We ran HSE06 on CaGa2N2Sr (P4mm) and found that its calculated band gap is 0.0 eV.
We ran HSE06 on CuLa2S4 (P21/m) and found that its calculated band gap is 0.0 eV.
When CeH2NiSi (P63/mmc) is calculated with HSE06, the calculated band gap is 0.0 eV.
When BrClPb (Pnma) is calculated with HSE06, the calculated band gap is 4.3 eV.
When TlBiSe2 (R-3m) is calculated with HSE06, the calculated band gap is 0.5 eV.
When RbV2SbO8 (Pnma) is calculated with HSE06, the calculated band gap is 4.6 eV.
We ran HSE06 on CuSe3SrTm (Cmcm) (remark: 4f levels left out) and found that its calculated band gap is 1.9 eV. As measured, it has a smallest direct gap of 2.33 eV (powder, optical absorption).
We ran HSE06 on BeTe2Zn (Cm) and found that its calculated band gap is 2.6 eV.
When FOY (Pbca) is calculated with HSE06, the calculated band gap is 6.6 eV. Experimentally, FOY (R-3m) has a band gap of 7.2 eV (powder).
When C4H10N3O5P (P-1) is calculated with HSE06, the calculated band gap is 4.2 eV.
We ran HSE06 on Sr2ZnSnSe5 (Cmc21) and found that its calculated band gap is 0.6 eV.
When Rb4SiS4 (P42/nmc) is calculated with HSE06, the calculated band gap is 3.9 eV.
When CdCl3Cs2F (Immm) is calculated with HSE06, the calculated band gap is 4.9 eV.
When Co9NdSi2 (I41/amd) is calculated with r2SCAN (remark: 4f levels left out), the calculated band gap is 0.0 eV.
We ran r2SCAN+rVV10 on La3Bi2Te (Immm) and found that its calculated band gap is 0.0 eV.
When F8Li2Mg3 (Cmce) is calculated with HSE06, the calculated band gap is 9.3 eV.
When At5CoGd4 (P-1) is calculated with r2SCAN+rVV10, the calculated band gap is 0.0 eV.
When MgMnGaO4 (P4122) is calculated with HSE06, the calculated band gap is 3.0 eV.
We ran HSE06 on Ba5PbS6 (C2/m) and found that its calculated band gap is 3.1 eV.
We ran HSE06 on CuMgO2 (P21/m) and found that its calculated band gap is 3.5 eV.
When ScInO3 (R-3) is calculated with HSE06, the calculated band gap is 4.9 eV.
When ZrNiPt6 (C2/m) is calculated with r2SCAN, the calculated band gap is 0.0 eV.
We ran r2SCAN on GaMgZn3 (P21/m) and found that its calculated band gap is 0.0 eV.
We ran HSE06 on Au2PtSb2Sn2 (C2/m) and found that its calculated band gap is 0.0 eV.